DFT results

Within SevenNet-0 (machine-learned potential), SnPb6Se7 [I4/mmm] is found to have a G_H of 18.27 GPa, an aggregate Young's modulus Y (VRH) of 47.71 GPa, a single-crystal elastic constant C11 of 65.16 GPa, a single-crystal elastic constant C12 of 45.36 GPa, a single-crystal elastic constant C13 of 12.88 GPa and a single-crystal elastic constant C33 of 96.26 GPa.

Within PET-OMAD-S (machine-learned potential), Rh2Ti [Cmmm] (+0.5% biaxial strain in the (001) plane) is found to have a strain-induced change in total energy of 0.651 meV atom⁻¹ and an average in-plane normal stress (+ tensile, − compressive) of 1.458 GPa.

BaCa2LaNi [P4/mmm] was studied in r2SCAN meta-GGA, where its average DOS within approximately ±0.2 eV of the Fermi level equals 0.859 states/eV per atom, its Drude ħω_p (rms average over x, y and z) equals 2.259 eV, its ω_p (basal plane) equals 2.034 eV, its Drude plasma frequency for light polarized along c equals 2.652 eV, its ρ × λ (directional average) equals 32.80 10⁻¹⁶ Ω m² and its product of resistivity and electron mean free path in the ab plane equals 40.57 10⁻¹⁶ Ω m².

Within GGA-PBEsol, Zn2PdNiRh2Ca4 [Cm] is found to have an average volume per atom of 19.6 A^3/atom.

GaTi6O [R-3] was studied in r2SCAN meta-GGA, where its density equals 5.150 g/cm3, its avg. NN distance r_NN equals 2.169 Å, its lattice constant a equals 7.773 Å, its c lattice constant equals 6.894 Å and its average distance from the O site to its 6 nearest neighbors equals 2.080 Å.

Within GGA-PBEsol, ZnIrBa2O6 [Fm-3m] (+1% biaxial strain in the (001) plane) (remark: not the ground state) is found to have a magnetic moment of 0.27 μ_B/atom.

Within B1WC, AlGaNP [P3m1] (at 4.5 GPa) is found to have an average volume per atom of 14.7 A^3/atom.

Within r2SCAN meta-GGA, ZnHg2MgS4 [I-42m] is found to have a heat of formation of -0.77 eV atom⁻¹.

Within HISS+SOC, ScSbSe [P4/nmm] (+4.5% uniaxial strain along [001]) is found to have an average DOS within approximately ±0.2 eV of the Fermi level of 0.343 states/eV per atom and a uniaxial stress σ (positive in tension) of 4.196 GPa.

hexagonal close-packed titanium (+4.5% shear strain between [11-20] and [1-100]) was studied in DFT-LDA, where its min. optical phonon freq. at Γ (imag. as negative) equals 107.4 cm^-1.

Within r2SCAN meta-GGA, MnSnF6 [Fm-3m] (remark: not the ground state) is found to have a CBM effective mass of 0.55 m₀.

In experiments on NaO (P-62m) at ambient pressure, the volume is 12.48 Å³/atom (diffraction). sodium peroxide [P63/mmc] (at 4.5 GPa) was studied in AM05, where its average volume per atom equals 11.6 A^3/atom.

HgAg2GeTe4 [I-42m] (+1.5% biaxial strain in the (100) plane, other dimensions held) was studied in HSE06 hybrid DFT, where its theoretical bandgap energy equals 0.19 eV.

Within LDA (VWN), InAu2Pd [F-43m] is found to have an average DOS within approximately ±0.2 eV of the Fermi level of 0.332 states/eV per atom and a ⟨v_F⟩ of 11.39 10⁵ m/s.

Within GGA-PBEsol, AlNi4Ru2Ge5 [I4/mmm] is found to have an average DOS within approximately ±0.4 eV of the Fermi level of 0.416 states/eV per atom.

Within TASK, Li2SiTe3 [Cc] is found to have a theoretical direct gap E_g,dir of 2.615 eV.

Within HSE06 hybrid DFT, Heusler Co2MnSb [Fm-3m] is found to have an average volume per atom of 13.4 A^3/atom.

Within SOGGA, Cu4P [I4/m] is found to have a heat of formation of -0.03 eV atom⁻¹.

SnPbSSe [R-3m] was studied in GGA-PBEsol, where its heat of formation equals -0.50 eV atom⁻¹.

Within r2SCAN meta-GGA, Cu2AgSbTe4 [I-42m] (+1.5% biaxial strain in the (110) plane, other dimensions held) is found to have an avg. NN distance r_NN of 2.649 Å, a shortest Te–neighbor distance in the first coordination shell of 2.588 Å and a longest Te bond length in the first coordination shell of 2.847 Å.

ordered InP0.8Sb0.2 [Cm] was studied in r2SCAN+D3(BJ), where its average volume per atom equals 27.0 A^3/atom.

Al2YCNO [R-3m] was studied in DFT-LDA (remark: doubtful: the gap is so narrow that the bands may be inverted), where its CBM effective mass equals 0.34 m₀.

Ga2InY3La3Ge3 [C2] (+1.5% biaxial strain in the (001) plane) was studied in r2SCAN meta-GGA, where its average volume per atom equals 26.8 A^3/atom.

BiNa2KBr6 [R3] was studied in r2SCAN meta-GGA, where its min. optical phonon freq. at Γ (imag. as negative) equals 43.12 cm^-1.